Computed values

Crystal & Space group & Case & Method & Remark & Result & expt. \\
\hline
FeCo$_2$B (iron cobalt boride) & No. 62 & - & TASK & doubtful: the run may have ended in a false, metastable or unconverged electronic or spin state & maximum local spin moment 2.862 Bohr magnetons & - \\
TlCrF$_6$ (thallium chromium fluoride) & No. 148 & +1.5% biaxial strain parallel to (0001) & HSE & - & maximum local spin moment 2.563 Bohr magnetons & - \\
NaPrRuH6 & P4/nmm & - & HSE & - & maximum local spin moment 1.903 Bohr magnetons & - \\
Mn$_2$O$_3$ (manganese(III) oxide) & No. 148 & -1% biaxial strain parallel to (0001) & DFT-LDA & - & maximum local spin moment 4.904 Bohr magnetons & unstrained Mn2O3 (Pbca): ordered moment = 3.1 μB (for Mn, 2 K, neutron powder diffraction) \\
Fe$_2$BiNbO$_6$ (iron bismuth niobium oxide) & No. 146 & - & PBEsol+U+SOC & - & maximum local spin moment 3.747 Bohr magnetons; maximum absolute m$_{orb}$ over all atomic sites 0.005 Bohr magnetons & - \\
BaLuCuFeO$_5$ & No. 99 & uniaxially strained by +1.5% along [110], zero transverse strain & HSE & not the ground state & maximum local spin moment 4.141 Bohr magnetons & - \\
Fe$_7$Rh$_3$PdNi$_3$ intermetallic & No. 99 & - & HISS & doubtful: the run may have ended in a false, metastable or unconverged electronic or spin state & maximum local spin moment 3.444 Bohr magnetons & - \\
CmO$_2$ & No. 225 & (111) in-plane biaxial strain of -1.5%, no out-of-plane cell relaxation & HSE & - & maximum local spin moment 6.010 Bohr magnetons & - \\
Pu2O2S & P-3m1 & - & TASK & - & maximum local spin moment 5.070 Bohr magnetons & - \\
BaSrLaFeO6 & F-43m & - & PBEsol+U & not the ground state & maximum local spin moment 2.758 Bohr magnetons & - \\
C$_8$H$_{28}$F$_6$N$_2$O$_4$V$_2$ & No. 2 & P = 2 GPa & r²SCAN+rVV10 & - & maximum local spin moment 1.033 Bohr magnetons & - \\
TiMnO$_3$-II & - & -0.8% biaxial strain parallel to (0001) & r²SCAN & - & maximum local spin moment 4.414 Bohr magnetons; strain energy E$_s$ 1.563 meV atom⁻¹; average in-plane normal stress (+ tensile, − compressive) -2.860 GPa & unstrained TiMnO3 (R3c): ordered moment = 3.9 μB (for Mn, 2 K, neutron diffraction) \\
FeSbO$_4$ (iron antimonate) & No. 109 & ferromagnetic & mBEEF & - & maximum local spin moment 2.800 Bohr magnetons & - \\
C$_{14}$H$_{16}$Cu$_2$N$_8$S$_4$ & No. 2 & - & PBEsol+SOC & - & maximum local spin moment 0.418 Bohr magnetons; maximum absolute m$_{orb}$ over all atomic sites 0.020 Bohr magnetons & - \\
ilmenite-type manganese metagermanate & No. 148 & - & PBEsol+U & - & maximum local spin moment 4.609 Bohr magnetons & ordered moment = 4.6 μB (for Mn, at 4.2 K, by neutron diffraction, on a powder) \\
SrFeBi$_2$O$_6$ (strontium iron bismuth oxide) & No. 146 & up-up-down spin configuration & HSE & - & maximum local spin moment 4.178 Bohr magnetons & - \\
Cs$_4$IrS$_4$ (cesium iridium sulfide) & No. 12 & - & DFT-LDA & not the ground state; doubtful: the run may have ended in a false, metastable or unconverged electronic or spin state & maximum local spin moment 0.005 Bohr magnetons & - \\
Ca2RuO4 & Cmce & at 4 GPa & HSE & - & maximum local spin moment 1.511 Bohr magnetons & Ca2RuO4 (Pbca): ordered moment = 1.3 μB (for Ru, by neutron diffraction, on a powder) \\
Mg$_2$MnIBr$_5$ & No. 8 & alternating spin-up and spin-down (010) planes & vdW-DF2 & - & maximum local spin moment 4.453 Bohr magnetons & - \\
KRbU2O6 & Fm-3m & +3% uniaxial strain along [111] & r²SCAN & - & maximum local spin moment 1.086 Bohr magnetons; median photon energy hν for optical transitions 7.037 eV; strain energy E$_s$ 6.246 meV atom⁻¹; tension-positive uniaxial stress 4.323 GPa & - \\
calcite-type manganese carbonate & - & ε_[0001] = +1%, uniaxial & GGA-PBEsol & - & maximum local spin moment 4.452 Bohr magnetons; strain energy E$_s$ 0.358 meV atom⁻¹; tension-positive uniaxial stress 0.924 GPa & unstrained MnCO3 (calcite, R-3c): ordered moment = 5 μB (for Mn) \\
Mg$_2$Mn$_4$Se$_4$TeS & No. 8 & - & DFT-LDA & - & maximum local spin moment 4.623 Bohr magnetons & - \\
Ba$_2$LaCoO$_6$ (barium lanthanum cobalt oxide) & No. 225 & +2% biaxial strain parallel to (001) & GAM & - & maximum local spin moment 1.581 Bohr magnetons & - \\
RhSeSO$_8$ & No. 8 & P = 8 GPa & r²SCAN+D3(BJ) & - & maximum local spin moment 0.564 Bohr magnetons & - \\
C$_8$H$_{32}$B$_6$CrO$_2$ & No. 14 & - & rVV10 & not the ground state; doubtful: a reported test of magnetic order or of stability may not show what is said of it & maximum local spin moment 1.549 Bohr magnetons & - \\
InFeGaF$_6$ (indium iron gallium fluoride) & No. 5 & - & r²SCAN+rVV10 & - & maximum local spin moment 3.586 Bohr magnetons & - \\
CoAg$_3$Cu$_2$ intermetallic & No. 12 & spin spiral, turn angle 120° & DFT-LDA & - & maximum local spin moment 1.445 Bohr magnetons & - \\
MgMnSn$_2$O$_6$ (magnesium manganese tin oxide) & No. 146 & - & r²SCAN & - & maximum local spin moment 4.339 Bohr magnetons & - \\
Na$_2$MnTeO$_6$ & No. 146 & alternating spin-up and spin-down (10-10) planes & HSE & - & maximum local spin moment 2.957 Bohr magnetons & - \\
K$_2$FeF$_5$ (potassium iron fluoride) & No. 123 & - & r²SCAN & - & maximum local spin moment 4.212 Bohr magnetons & K2FeF5 (Pna21): ordered moment = 3 μB (for Fe, neutron diffraction) \\
double perovskite LiLa$_2$RuO$_6$ & - & uniaxially strained by +2% along [100], zero transverse strain & HSE & - & maximum local spin moment 2.137 Bohr magnetons & unstrained LiLa2RuO6 (P21/c): ordered moment = 2.2 μB (powder, for Ru, neutron diffraction) \\
SrCrF4 & I4/mcm & spins alternating (101) planes & LAK & - & maximum local spin moment 3.703 Bohr magnetons & - \\